1. C4N5S3 (P-1), at 4.5 GPa: r2SCAN+D3(BJ) mean atomic volume 12 A^3/atom; vs observed: C4N5S3 (P21/c) at ambient pressure: volume = 13.66 Å³/atom (293 K, diffraction)